crystal & space group & case & theory & remark & result & observed \\
\hline
ordered InAs$_{0.5}$SbP$_{2.5}$ & I$\bar{4}$m2 & - & HISS+SOC & - & N(E) within ~0.2 eV of E$_{F}$ 0.260 states/eV per atom & - \\
Cr3Si & Pm-3n & +3% biaxial strain in the (001) plane, other dimensions held & WC & - & N(E) within ~0.2 eV of E$_{F}$ 0.736 states/eV per atom & - \\
PbCdPSb & I2$_{1}$2$_{1}$2$_{1}$ & lattice parameters set to CdPbAsSb values & OFR2 & - & N(E) within ~0.2 eV of E$_{F}$ 0.115 states/eV per atom & - \\
Nb$_{4}$SiC$_{5}$ & R3m & lattice parameters set to Ge$_{4}$SiC$_{5}$ values & optB88-vdW & - & N(E) within ~0.2 eV of E$_{F}$ 0.591 states/eV per atom & - \\
PtSnS$_{3}$Te & P3m1 & - & r2SCAN+rVV10 & - & N(E) within ~0.2 eV of E$_{F}$ 0.228 states/eV per atom & - \\
NbTi$_{2}$Se$_{3}$Te$_{3}$ & P3m1 & - & rev-vdW-DF2 & - & N(E) within ~0.2 eV of E$_{F}$ 0.609 states/eV per atom & - \\
Zr$_{5}$Te$_{4}$ & I4/m & - & OFR2 & - & N(E) within ~0.2 eV of E$_{F}$ 0.624 states/eV per atom & - \\
Cu$_{4}$AgTa & F$\bar{4}$3m & lattice parameters set to TaRhCu$_{4}$ values & SCAN+rVV10 & - & N(E) within ~0.2 eV of E$_{F}$ 0.191 states/eV per atom & - \\
CuCo2GaTe4 & I-42m & - & TASK & not the ground state; doubtful & N(E) within ~0.2 eV of E$_{F}$ 0.774 states/eV per atom & - \\
Al$_{2}$Co & Fm$\bar{3}$m & - & GGA-PBEsol & - & N(E) within ~0.2 eV of E$_{F}$ 0.633 states/eV per atom; mean carrier speed at the Fermi energy 5.625 10⁵ m/s; Voigt–Reuss–Hill shear modulus 52.15 GPa; Hill-averaged Young's modulus 137.4 GPa; elastic constant C$_{11}$ 202.8 GPa; elastic constant C$_{12}$ 86.80 GPa & - \\
Rh3Pb2S2 & R-3m & +1.6% biaxial strain in the (0001) plane & optB88-vdW & - & N(E) within ~0.2 eV of E$_{F}$ 0.579 states/eV per atom; strain-induced change in total energy 5.662 meV atom⁻¹; mean biaxial stress (tension positive) 2.348 GPa & - \\
CaAuBi & P4/nmm & - & GGA-PBEsol & - & N(E) within ~0.2 eV of E$_{F}$ 0.266 states/eV per atom; Voigt–Reuss–Hill shear modulus 11.24 GPa; Hill-averaged Young's modulus 30.98 GPa; elastic constant C$_{11}$ 68.40 GPa; elastic constant C$_{12}$ 11.08 GPa; elastic constant C$_{13}$ 40.57 GPa & - \\
AlZnHf$_{2}$ & Pmmm & - & HSE & - & N(E) within ~0.2 eV of E$_{F}$ 0.603 states/eV per atom; mean carrier speed at the Fermi energy 3.607 10⁵ m/s & - \\
Ge$_{6}$Si$_{3}$C & R3m & +2.4% equibiaxial strain in (0001), other strain components zero & GGA-PBEsol & - & N(E) within ~0.2 eV of E$_{F}$ 0.063 states/eV per atom; strain-induced change in total energy 13.80 meV atom⁻¹; mean biaxial stress (tension positive) 4.463 GPa & - \\
YSi$_{2}$ & Cmcm & - & GGA-PBEsol & - & N(E) within ~0.2 eV of E$_{F}$ 0.451 states/eV per atom & - \\
HfFeRhTl & F-43m & - & LDA (VWN) & - & N(E) within ~0.2 eV of E$_{F}$ 0.324 states/eV per atom; mean carrier speed at the Fermi energy 2.731 10⁵ m/s & - \\
FeSi-type MnSi & - & - & PBEsol+SOC & - & N(E) within ~0.2 eV of E$_{F}$ 0.696 states/eV per atom; largest on-site spin moment 1.033 μB; largest absolute orbital contribution to an atom's magnetic moment 0.033 μB & ordered moment 0.4 μB (cubic B20, for Mn, 0 K) \\
Pd$_{8}$Hf & I4/mmm & - & LDA (VWN) & - & N(E) within ~0.2 eV of E$_{F}$ 0.970 states/eV per atom & - \\
InB3P3As & Cm & +1% biaxial strain in the (001) plane & GFN1-xTB (tight binding) & - & N(E) within ~0.2 eV of E$_{F}$ 0.032 states/eV per atom & - \\
Ir$_{3}$Fe & P6$_{3}$/mmc & lattice parameters set to WIr$_{3}$ values & HISS & - & N(E) within ~0.2 eV of E$_{F}$ 0.518 states/eV per atom; spin polarization near the Fermi level -4.76 %; largest on-site spin moment 3.712 μB & - \\
Fe$_{2}$MnNb$_{3}$ & P4/mmm & - & GGA-PBEsol & - & N(E) within ~0.2 eV of E$_{F}$ 0.717 states/eV per atom; spin polarization near the Fermi level 49.40 %; largest on-site spin moment 1.133 μB & - \\
CeSeF & P63/mmc & on the lattice of CeSF & GGA-PBEsol & doubtful & N(E) within ~0.2 eV of E$_{F}$ 3.428 states/eV per atom & - \\
Ni$_{3}$Co$_{4}$ & I4/mmm & - & GGA-PBEsol & - & N(E) within ~0.2 eV of E$_{F}$ 1.113 states/eV per atom; spin polarization near the Fermi level -72.12 %; Voigt–Reuss–Hill shear modulus 113.9 GPa; Hill-averaged Young's modulus 294.8 GPa; elastic constant C$_{11}$ 433.2 GPa; elastic constant C$_{12}$ 85.26 GPa & - \\
PbAu$_{3}$Sr & P4/nmm & - & GGA-PBEsol & - & N(E) within ~0.2 eV of E$_{F}$ 0.405 states/eV per atom; Voigt–Reuss–Hill shear modulus 12.24 GPa; Hill-averaged Young's modulus 34.60 GPa; elastic constant C$_{11}$ 66.41 GPa; elastic constant C$_{12}$ 58.73 GPa; elastic constant C$_{13}$ 73.70 GPa & - \\
Fe5Zn & Cmmm & - & HISS & doubtful: it relaxed to a cell whose proportions differ from the given one's by over 8% & N(E) within ~0.2 eV of E$_{F}$ 0.303 states/eV per atom; spin polarization near the Fermi level -25.97 %; largest on-site spin moment 3.247 μB & - \\
ordered TiSi$_{0.75}$Ge$_{0.25}$ & P2/m & [100] axis strained uniaxially by +1.5% & r²SCAN & - & N(E) within ~0.2 eV of E$_{F}$ 0.516 states/eV per atom; strain-induced change in total energy 1.338 meV atom⁻¹; uniaxial stress (tension positive) 1.698 GPa & - \\
CuMo8 & I4/mmm & +1% uniaxial strain along [110] & HSE & - & N(E) within ~0.2 eV of E$_{F}$ 0.571 states/eV per atom; strain-induced change in total energy 0.795 meV atom⁻¹; uniaxial stress (tension positive) 1.773 GPa & - \\
Ge$_{3}$Si$_{4}$C$_{3}$ & R3m & [11$\bar{2}$0] axis strained uniaxially by +1.5% & GFN1-xTB (tight binding) & - & N(E) within ~0.2 eV of E$_{F}$ 0.095 states/eV per atom & - \\
ZnSnS & P21/m & - & r²SCAN & - & N(E) within ~0.2 eV of E$_{F}$ 0.191 states/eV per atom & - \\
Nb$_{5}$Se$_{2}$ & I4/mmm & - & r2SCAN+D3(BJ) & doubtful & N(E) within ~0.2 eV of E$_{F}$ 0.683 states/eV per atom & - \\
ZnCo$_{6}$Ge & P4/mmm & spin-unpolarized & mTASK & - & N(E) within ~0.2 eV of E$_{F}$ 1.564 states/eV per atom & - \\
CuCd$_{5}$ & P4/mmm & - & r²SCAN & - & N(E) within ~0.2 eV of E$_{F}$ 0.347 states/eV per atom & - \\